According to DFT (PBE), 3R-calcium disilicide ([1-100] axis strained uniaxially by -2.4%) has a N(E) within ~0.2 eV of EF of 0.226 states/eV per atom, an average band velocity magnitude at EF of 4.110 10⁵ m/s, a Drude plasma energy ħω_p averaged over directions of 2.484 eV and a mean ρ0 × λ over crystal directions of 41.04 10⁻¹⁶ Ω m².
At the r2SCAN meta-GGA level, BaAl2Si2 (No. 139) shows a N(E) within ~0.2 eV of EF of 0.220 states/eV per atom.
At the DFT (PBEsol) level, titanium carbide (No. 225) (keeping the ZrC lattice) shows a N(E) within ~0.2 eV of EF of 0.186 states/eV per atom and an average band velocity magnitude at EF of 5.167 10⁵ m/s.
According to DFT (PBE), NiCu3 (No. 123) has a N(E) within ~0.2 eV of EF of 0.548 states/eV per atom and an average band velocity magnitude at EF of 5.111 10⁵ m/s.
According to DFT-LDA, CaAl6 (Pm-3m) has a N(E) within ~0.2 eV of EF of 0.242 states/eV per atom.
According to DFT-LDA, hcp Zn (P63/mmc) (+4.5% biaxial strain in the (11-20) plane) has a N(E) within ~0.2 eV of EF of 0.239 states/eV per atom, an average band velocity magnitude at EF of 12.95 10⁵ m/s, an E_strain of 32.35 meV per atom and a mean in-plane stress (negative in compression) of 6.979 GPa.
At the DFT (PBEsol) level, CaNi2 (Fd-3m) (on the lattice of CaPd2) shows a N(E) within ~0.2 eV of EF of 1.038 states/eV per atom, a spin polarisation near the Fermi level of -18.29 %, a largest local magnetic moment (spin contribution) of 0.202 μ_B, a Drude plasma energy ħω_p averaged over directions of 2.784 eV and a mean ρ0 × λ over crystal directions of 16.91 10⁻¹⁶ Ω m².
According to DFT (PBE), α-tungsten monoboride (No. 141) has a N(E) within ~0.2 eV of EF of 0.314 states/eV per atom.
According to r2SCAN meta-GGA, AlB2-type ScB2 (P6/mmm) (at 10 GPa) has a N(E) within ~0.2 eV of EF of 0.272 states/eV per atom and an average band velocity magnitude at EF of 6.453 10⁵ m/s.
According to RPBE, B1 cadmium telluride has a N(E) within ~0.2 eV of EF of 0.438 states/eV per atom, an average band velocity magnitude at EF of 5.195 10⁵ m/s and an energy difference ΔE with respect to the zincblende phase of 223.1 meV per atom.
According to DFT (PBEsol), W3Mo (No. 221) has a N(E) within ~0.2 eV of EF of 1.245 states/eV per atom and an average band velocity magnitude at EF of 4.391 10⁵ m/s.
According to DFT-LDA, AlB2-type niobium diboride (No. 191) ([0001] axis strained uniaxially by -1%) has a N(E) within ~0.2 eV of EF of 0.325 states/eV per atom and an average band velocity magnitude at EF of 8.345 10⁵ m/s.
According to DFT-LDA, B11 ZrAg ([110] axis strained uniaxially by +2.4%) has a N(E) within ~0.2 eV of EF of 0.558 states/eV per atom, an average band velocity magnitude at EF of 4.797 10⁵ m/s, an E_strain of 5.302 meV per atom and a uniaxial stress (tension positive) of 3.737 GPa.
According to WC, LiTlO2 (I41/amd) (on the lattice of LiScO2) has a N(E) within ~0.2 eV of EF of 0.056 states/eV per atom.
At the LDA (VWN) level, TiTaW2 (No. 99) shows a N(E) within ~0.2 eV of EF of 1.097 states/eV per atom and an average band velocity magnitude at EF of 4.454 10⁵ m/s.
According to DFT (PBE), ZrTiN2 (No. 187) has a N(E) within ~0.2 eV of EF of 0.271 states/eV per atom and an average band velocity magnitude at EF of 5.275 10⁵ m/s.
According to DFT (PBEsol), LaRu2Si2 (No. 139) has a N(E) within ~0.2 eV of EF of 0.436 states/eV per atom, a Drude plasma energy ħω_p averaged over directions of 4.315 eV, a ħω_p,ab of 3.433 eV, a c-axis unscreened plasma energy of 5.684 eV, a mean ρ0 × λ over crystal directions of 15.33 10⁻¹⁶ Ω m² and a ρ0λ within the basal plane of 23.47 10⁻¹⁶ Ω m².
At the r2SCAN meta-GGA level, AgCuSn2 (No. 164) shows a N(E) within ~0.2 eV of EF of 0.337 states/eV per atom, an average band velocity magnitude at EF of 10.58 10⁵ m/s, a Hill-averaged shear modulus GH of 29.48 GPa, a Hill-averaged Young's modulus of 78.12 GPa, an elastic stiffness constant C11 of 112.3 GPa and an elastic stiffness constant C12 of 63.99 GPa.
According to DFT (PBEsol), YPt2 (No. 227) has a N(E) within ~0.2 eV of EF of 0.564 states/eV per atom, a Drude plasma energy ħω_p averaged over directions of 3.711 eV and a mean ρ0 × λ over crystal directions of 16.95 10⁻¹⁶ Ω m².
At the DFT (PBEsol) level, L11 NiCu (remark: doubtful) shows a N(E) within ~0.2 eV of EF of 0.858 states/eV per atom and a c-axis unscreened plasma energy of 4.554 eV.
According to r2SCAN meta-GGA, rubidium (No. 229) (at p = 6 GPa) has a N(E) within ~0.2 eV of EF of 0.928 states/eV per atom and an average band velocity magnitude at EF of 5.632 10⁵ m/s.
In experiments on unstrained Nb (Im-3m), the plasma energy is 7.91 eV (from infrared Drude fit, optical), the plasma energy is 7.21 eV (from infrared Drude fit, optical) and the product of resistivity and mean free path is 3.72 10⁻¹⁶ Ω m² (the material constant of Mayadas et al.). According to optB86b-vdW, niobium (No. 229) (under biaxial strain of +1.5% in the (001) plane, other dimensions fixed) has a N(E) within ~0.2 eV of EF of 1.554 states/eV per atom, an average band velocity magnitude at EF of 5.468 10⁵ m/s, a Drude plasma energy ħω_p averaged over directions of 9.120 eV, a ħω_p,ab of 9.073 eV, a c-axis unscreened plasma energy of 9.214 eV and a mean ρ0 × λ over crystal directions of 3.921 10⁻¹⁶ Ω m².
According to DFT (PBEsol), hexagonal close-packed osmium has a N(E) within ~0.2 eV of EF of 0.572 states/eV per atom, an average band velocity magnitude at EF of 7.990 10⁵ m/s, a Drude plasma energy ħω_p averaged over directions of 8.577 eV, a ħω_p,ab of 8.079 eV, a c-axis unscreened plasma energy of 9.496 eV and a mean ρ0 × λ over crystal directions of 5.506 10⁻¹⁶ Ω m².
At the DFT (PBE) level, ZrTaC2 (No. 123) shows a N(E) within ~0.2 eV of EF of 0.286 states/eV per atom and an average band velocity magnitude at EF of 7.432 10⁵ m/s.
According to SCC-DFTB (tight binding), Ag (Fm-3m) (+4.5% shear strain between [001] and [110]) has a N(E) within ~0.2 eV of EF of 0.334 states/eV per atom, an average band velocity magnitude at EF of 11.71 10⁵ m/s, an E_strain of 0.975 meV per atom and a σ_shear of 0.822 GPa.
In the lab, K (Im-3m) at ambient pressure shows a plasma energy of 3.94 eV (from optical plasma edge, core polarisation neglected). At the DFT (PBEsol) level, potassium (No. 229) (at p = 2 GPa) shows a N(E) within ~0.2 eV of EF of 0.680 states/eV per atom, an average band velocity magnitude at EF of 8.150 10⁵ m/s, a Drude plasma energy ħω_p averaged over directions of 4.657 eV and a mean ρ0 × λ over crystal directions of 17.98 10⁻¹⁶ Ω m².
At the DFT (PBE) level, C15 TaV2 (under biaxial strain of +3% in the (001) plane, other dimensions fixed) shows a N(E) within ~0.2 eV of EF of 1.358 states/eV per atom.
At the DFT (PBE) level, TaNbSi (No. 156) shows a N(E) within ~0.2 eV of EF of 0.494 states/eV per atom and an average band velocity magnitude at EF of 4.966 10⁵ m/s.
According to DFT (PBEsol), VMoN2 (No. 44) has a N(E) within ~0.2 eV of EF of 0.463 states/eV per atom, an average band velocity magnitude at EF of 4.120 10⁵ m/s, a Hill-averaged shear modulus GH of 244.7 GPa, a Hill-averaged Young's modulus of 602.1 GPa, a Drude plasma energy ħω_p averaged over directions of 4.992 eV and a mean ρ0 × λ over crystal directions of 8.700 10⁻¹⁶ Ω m².
At the DFT-LDA level, RuIrSi2 (P4/mmm) (on the lattice of RuCoSi2) shows a N(E) within ~0.2 eV of EF of 0.607 states/eV per atom and an average band velocity magnitude at EF of 3.703 10⁵ m/s.
At the DFT (PBEsol) level, scandium monosulfide (No. 194) shows a N(E) within ~0.2 eV of EF of 0.612 states/eV per atom, an average band velocity magnitude at EF of 3.740 10⁵ m/s, a Hill-averaged shear modulus GH of 68.26 GPa, a Hill-averaged Young's modulus of 169.4 GPa, an elastic stiffness constant C11 of 171.6 GPa and an elastic stiffness constant C12 of 54.81 GPa.
At the DFT (PBEsol) level, SrZn5 (No. 191) (keeping the LaZn5 lattice) shows a N(E) within ~0.2 eV of EF of 0.384 states/eV per atom.